Simulation summary

Task: estimate the r2SCAN meta-GGA result for ordered Ta₂Ga₀.₅Al₀.₅C (P6̄m2, hexagonal).
Answer: volume 14 Å³/atom

Q: What does HISS+SOC give for ScAu₄ (I4/m, tetragonal)?
A: The volume is 17 Å³/atom.

Q: What does r2SCAN+rVV10 give for ScHfNi (Pnma)?
A: The volume is 18 Å³/atom.

In the lab, LiH2N (I-4) shows a volume of 8.13 Å³/atom (diffraction).
Task: estimate the HSE06+D3 result for LiH₂N (C2/c, monoclinic).
Answer: volume 8 Å³/atom

Task: estimate the MS-B86bl result for Ru2Pd2SbAs (P-4m2).
Answer: volume 17 Å³/atom

Q: What does GGA-PBEsol give for ordered ScTe₀.₅Se₀.₅ (P6̄m2, hexagonal)?
A: The volume is 22 Å³/atom.

Task: estimate the r2SCAN meta-GGA result for BeCd4SSe4 (R3m).
Answer: volume 26 Å³/atom

Q: What does MACE-MPA-0 (machine-learned potential) give for Sc₅CoAg₄ (P4/mmm, tetragonal)?
A: The volume is 19 Å³/atom.